DFT results

Calculations on tetragonal KLaO<sub>6</sub>Ti<sub>2</sub> (space group P4/mmm, no. 123) (-1.6% biaxial strain in the (001) plane) with PBE yield a unit cell dimension a of 3.871 Å, a c of 7.985 Å, a density of 5.132 g/cc, a mean nearest-neighbour distance of 2.105 Å, a minimum distance from La to its nearest neighbors of 2.667 Å and a d<sub>max</sub> from La to its first coordination shell of 2.737 Å.

With PBE+D3(BJ), we obtain for orthorhombic S<sub>2</sub>Si (space group Ibam, no. 72) (at 8 GPa) a unit cell dimension a of 5.137 Å, a cell parameter along the b axis of 8.017 Å, a c of 5.359 Å, a density of 2.775 g/cc and a mean nearest-neighbour distance of 2.115 Å. As measured, S2Si (orthorhombic, Ibam) at ambient pressure has a density of 2.04 g/cm³.

Calculations on MnP-type PW (space group Pnma, no. 62) (+2.25% biaxial strain in the (001) plane) with PBE yield a unit cell dimension a of 5.885 Å, a cell parameter along the b axis of 3.343 Å, a c of 6.143 Å, a density of 11.80 g/cc, a mean nearest-neighbour distance of 2.485 Å and a minimum distance from P to its nearest neighbors of 2.485 Å. Measurements on PW (Pnma) find a = 5.732, b = 3.249, c = 6.225 Å (single crystal, 120 K, single-crystal XRD, on the paper's own axes). Measurements on unstrained PW (MnP-type, Pnma) find a density of 12.3 g/cm³.

Calculations on hexagonal CsO<sub>2</sub>Y (space group P6<sub>3</sub>/mmc, no. 194) (at 1.5 GPa) with PBEsol yield a unit cell dimension a of 3.484 Å, a c of 13.40 Å, a density of 5.984 g/cc, a mean nearest-neighbour distance of 2.477 Å, a minimum distance from Cs to its nearest neighbors of 3.007 Å and a d<sub>max</sub> from Cs to its first coordination shell of 3.007 Å.

With PBE+D3(BJ), we obtain for monoclinic ordered BiSbS<sub>1.5</sub>Te<sub>1.5</sub> (space group Cm, no. 8) (-2% biaxial strain in the (010) plane) a unit cell dimension a of 19.10 Å, a cell parameter along the b axis of 4.190 Å, a c of 7.000 Å, a density of 6.817 g/cc, a mean nearest-neighbour distance of 2.803 Å and a minimum distance from Sb to its nearest neighbors of 2.642 Å.

With rev-vdW-DF2, we obtain for trigonal AlGe<sub>2</sub>SbTe<sub>5</sub> (space group P3m1, no. 156) (+2% biaxial strain in the (0001) plane) a unit cell dimension a of 4.267 Å, a c of 16.51 Å, a density of 5.945 g/cc, a mean nearest-neighbour distance of 2.929 Å, a minimum distance from Te to its nearest neighbors of 2.818 Å and a d<sub>max</sub> from Te to its first coordination shell of 3.250 Å.

Calculations on trigonal AuHf<sub>3</sub>Zn<sub>2</sub> (space group P-3m1, no. 164) with PBEsol yield a unit cell dimension a of 4.662 Å, a c of 5.722 Å, a density of 13.31 g/cc, a mean nearest-neighbour distance of 2.835 Å, a minimum distance from Au to its nearest neighbors of 2.861 Å and a d<sub>max</sub> from Au to its first coordination shell of 2.870 Å.

Calculations on h-BN (space group P6<sub>3</sub>/mmc, no. 194) with rev-vdW-DF2 yield a unit cell dimension a of 2.510 Å, a c of 6.548 Å, a density of 2.307 g/cc, a mean nearest-neighbour distance of 1.449 Å, a minimum distance from N to its nearest neighbors of 1.449 Å and a d<sub>max</sub> from N to its first coordination shell of 1.449 Å. In experiments on BN (P63/mmc), a = 2.5, c = 6.66 Å (hexagonal (h-BN)) and the density is 2.26 g/cm³ (hexagonal).

Calculations on orthorhombic AsB<sub>2</sub>Ga<sub>2</sub>N<sub>3</sub> (space group Pmm2, no. 25) with PBE+D3(BJ) yield a unit cell dimension a of 2.684 Å, a cell parameter along the b axis of 2.917 Å, a c of 11.78 Å, a density of 5.008 g/cc and a mean nearest-neighbour distance of 1.764 Å.

Calculations on CaIn2 (space group P63/mmc) (+1.2% biaxial strain in the (0001) plane) with r²SCAN yield a unit cell dimension a of 4.962 Å, a c of 7.769 Å, a density of 5.407 g/cc, a mean nearest-neighbour distance of 3.064 Å, a minimum distance from Ca to its nearest neighbors of 3.261 Å and a d<sub>max</sub> from Ca to its first coordination shell of 3.885 Å. In experiments on unstrained CaIn2 (CaIn2 type, P63/mmc), a = 4.895, c = 7.75 Å.

With r²SCAN, we obtain for MoRu3 (space group P63/mmc) (+1.5% biaxial strain in the (0001) plane) a unit cell dimension a of 5.542 Å, a c of 4.288 Å, a density of 11.62 g/cc, a mean nearest-neighbour distance of 2.673 Å, a minimum distance from Ru to its nearest neighbors of 2.673 Å and a d<sub>max</sub> from Ru to its first coordination shell of 2.775 Å.

With r²SCAN, we obtain for trigonal Al<sub>3</sub>As<sub>2</sub>Sb (space group P3m1, no. 156) a unit cell dimension a of 4.121 Å, a c of 20.40 Å, a density of 3.902 g/cc, a mean nearest-neighbour distance of 2.505 Å, a minimum distance from Sb to its nearest neighbors of 2.593 Å and a d<sub>max</sub> from Sb to its first coordination shell of 2.670 Å.